DFT results

With HSE, we obtain for CoPt3Al4 (R3) (at 1.5 GPa) a calculated band gap of 0.00 eV.

With r²SCAN, we obtain for RuPtP (F-43m) an elastic constant C44 of 54.77 GPa, a Poisson's ratio (Hill average) of 0.334, a longitudinal speed of sound in a polycrystal of 5.518 km/s, a transverse speed of sound in a polycrystal of 2.758 km/s and an elastic Debye temperature of 378.4 K.

With HSEsol, we obtain for CrCuTe4 (P2/m) (-1.5% biaxial strain in the (100) plane) a calculated band gap of 0.00 eV.

Calculations on ordered In0.125Ga0.375Al0.5As (R3m) with MACE-MPA-0 (machine-learned potential) yield a shear modulus (Hill average) of 31.11 GPa, a Young's modulus (Hill average) of 81.31 GPa, an elastic constant C11 of 122.0 GPa, an elastic constant C12 of 49.79 GPa, an elastic constant C13 of 39.29 GPa and an elastic constant C33 of 130.6 GPa.

Calculations on ordered In0.2Al0.8Sb0.2As0.8 (Imm2) (+1% biaxial strain in the (001) plane) with GGA-PBEsol yield a calculated band gap of 0.85 eV.

With r²SCAN, we obtain for ferroelectric LiNbO3 (R3c) (at 6 GPa) a volume of 10.1 Å³ per atom. As measured, LiNbO3 (R3c) at ambient pressure has a volume of 10.62 Å³/atom (293 K, diffraction).

Calculations on ordered Al1.5Ga0.5S2Te (Cm) with GGA-PBEsol (remark: doubtful) yield a hole mass (harmonic mean over directions) of 1.603 m_e.

Calculations on PdGaSn (F-43m) with GGA-PBEsol yield an elastic constant C44 of 26.54 GPa, a Poisson's ratio (Hill average) of 0.388, a longitudinal speed of sound in a polycrystal of 3.952 km/s, a transverse speed of sound in a polycrystal of 1.693 km/s and an elastic Debye temperature of 211.0 K.

With r²SCAN, we obtain for PtSn (Pnma) a density of 13.28 g/cm³, a mean distance to the nearest neighbour of 2.668 Å, a lattice constant a of 6.112 Å, a lattice constant b of 3.988 Å, a lattice constant c of 6.438 Å and a mean distance from Pt to its 10 nearest neighbours of 2.915 Å. Measurements on PtSn (niggliite, nickeline group, P63/mmc) find a density of 13.18 g/cm³.

Calculations on BaSr2MgSi2O8 (P-3m1) with HSE yield a volume of 13.1 Å³ per atom.

With r²SCAN, we obtain for MgCd4S3Te2 (R3m) a volume of 28.8 Å³ per atom.

With GGA-PBEsol, we obtain for LiCuGa2Se4 (I-4) (+0.75% uniaxial strain along [110]) (remark: doubtful) a static dielectric constant of 10.9.

Calculations on MnSnF6 (P-1) with r2SCAN+rVV10 (remark: not the ground state; doubtful: it relaxed to a cell whose proportions differ from the given one's by over 8%) yield a volume of 13.5 Å³ per atom. Experimentally, MnSnF6 (R-3) has a volume of 14.93 Å³/atom (diffraction).

Calculations on ordered TiPtGe0.5Si0.5 (R3m) (-2.25% uniaxial strain along [0001]) with HSE yield a calculated smallest direct gap of 2.011 eV.

Calculations on ordered ZnSe0.75Te0.25 (Cm) with N12 yield a hole mass (harmonic mean over directions) of 0.270 m_e.

Calculations on CuAsS (P-3m1) (-1.6% biaxial strain in the (10-10) plane) with r²SCAN (remark: without LO-TO splitting) yield a highest zone-center phonon frequency of 378 cm⁻¹.